Computed values

Calculations on Rb2BrF (space group P4/mmm) with PET-OMAD-S (machine-learned potential) (remark: doubtful: the cell and its end members may not have kept one structure) yield a formation energy referenced to the Fm-3m phases of RbF and RbBr of 148.7 meV per atom.
Calculations on ordered NaBr0.5Cl0.5 (space group P4/mmm) with GGA-PBEsol yield a D_calc of 2.796 g/cm³, a nearest-neighbor distance averaged over all atoms of 2.881 Å, an average distance d_avg from Cl to the 6 nearest atoms of 2.883 Å and an average distance d_avg from Br to the 6 nearest atoms of 2.883 Å.
With GGA-PBEsol, we obtain for rock-salt strontium monoselenide (space group Fm-3m) a VRH shear modulus G of 29.21 GPa, a modulus of elasticity (Hill average) of 72.18 GPa, a C11 of 106.9 GPa, a C12 of 14.70 GPa, a C44 of 21.34 GPa and a maximum zone-centre phonon frequency ω_max of the modelled cell of 149.1 cm⁻¹.
Calculations on B2 YRh (space group Pm-3m) with GGA-PBE yield a volume per atom of 20.3 Å^3/atom. Experimentally, it has a volume of 19.77 Å³/atom (diffraction).
With PET-OMat-S (machine-learned potential), we obtain for rhombohedral tetraaluminium tricarbide (ε_[0001] = +1.5%, uniaxial) a lattice thermal conductivity at 300 K, averaged over x, y and z of 21.93 W/(m·K), a κ_ph(300 K) perpendicular to the c axis of 23.11 W/(m·K), a lattice thermal conductivity in the c direction at 300 K of 19.57 W/(m·K) and an average lattice thermal conductivity of the isotopically pure crystal at 300 K of 21.99 W/(m·K).
Calculations on MgPb3Se4 (space group Pm-3m) with GGA-PBEsol yield a ΔE_f of -0.64 eV per atom.
Calculations on Ta2WCN2 (space group P-6m2) with r²SCAN yield a c-axis resistivity scaling figure of merit (ρ_0λ) of 204.1 10⁻¹⁶ Ω m².
Calculations on WNbSi4 (space group P4/mmm) with GGA-PBE yield a density of states N(E) averaged over approximately E_F ± 0.2 eV of 0.243 states/eV per atom.
Calculations on cubic CsO4Cl (space group F-43m) with GGA-PBEsol yield a volume per atom of 20.2 Å^3/atom. When it is measured, the volume is 21.01 Å³/atom (diffraction).
Calculations on VCd3 (space group I4/mmm) with GGA-PBEsol yield a density of states N(E) averaged over approximately E_F ± 0.2 eV of 0.797 states/eV per atom, a ⟨v_F⟩ of 3.370 10⁵ m/s, a spin polarization P close to the Fermi level of 32.90 %, a C11 of 84.77 GPa, a C12 of 88.09 GPa and a C13 of 67.57 GPa.
Calculations on CaAl2Ge2 (space group P-3m1) with GGA-PBE yield a density of states N(E) averaged over approximately E_F ± 0.2 eV of 0.116 states/eV per atom.
With GGA-PBEsol, we obtain for AgAl3 (space group I4/mmm) a room-temperature resistivity of 6.4 μΩ-cm.